AuCaP in P-6m2, no. 187 was studied in r2SCAN, where its ρ equals 7.06 g/cm^3, its decomposition energy ΔE<sub>d</sub> (compound minus competing phases) equals 27 meV/atom, its cohesive energy E<sub>c</sub> equals 3.95 eV/atom and its density of states at the Fermi level equals 0.26 per eV per atom.
YB3O6 in R3 was studied in HSE06, where its calculated E<sub>g</sub> (direct) equals 6.89 eV.
Within HSE06, O<sub>6</sub>RbSbTe in Imma, no. 74 is found to have a calculated band gap of 2.81 eV.
Within r2SCAN, GaMnAg2Te4 in Pmn2_1, No. 31 is found to have a largest local moment of 4.40 μ_B, a saturation magnetization of 0.00 T, an abs((N_↑ − N_↓)/(N_↑ + N_↓)) at E<sub>F</sub> of 0.0 % and a magnetic energy difference ΔE = E<sub>other</sub> − E<sub>FM</sub> (lowest-energy other order) of -30 meV per magnetic atom.
AgCd<sub>2</sub>Se<sub>4</sub>Tl in Pmn2<sub>1</sub>, no. 31 was studied in r2SCAN+rVV10, where its magnetization M equals 0.00 μB/atom.
AlB2-type B<sub>2</sub>Gd was studied in r2SCAN, where its magnetization M equals 2.47 μB/atom.
Within r2SCAN, Sc2CF2 in P-3m1 is found to have a magnetization M of 0.00 μB/atom.
Within PBE, Al<sub>2</sub>C<sub>3</sub>N<sub>6</sub> in Cmmm, no. 65 is found to have a ΔH<sub>f</sub> of -0.32 eV/atom.
Ni7Be6P2 in R-3m was studied in r2SCAN, where its ΔH<sub>f</sub> equals -0.38 eV/atom.
ZrI3 in P-62m was studied in HSE06, where its mean atomic volume equals 46.3 Å³ per atom. As measured, ZrI3 (P63/mcm) has a volume of 37.78 Å³/atom (diffraction).
InLi<sub>3</sub>O<sub>3</sub> in P-31c, no. 163 was studied in r2SCAN, where its ρ equals 4.34 g/cm^3, its decomposition energy ΔE<sub>d</sub> (compound minus competing phases) equals 18 meV/atom and its cohesive energy E<sub>c</sub> equals 4.18 eV/atom. Experimentally, InLi3O3 (P-3c1) has a density of 4.4 g/cm³ (single crystal, X-ray density, X-ray diffraction).
Within r2SCAN+U, Al<sub>3</sub>Fe<sub>2</sub>O<sub>12</sub>Sc<sub>3</sub> in Ia-3d, no. 230 is found to have a ΔH<sub>f</sub> of -3.11 eV/atom.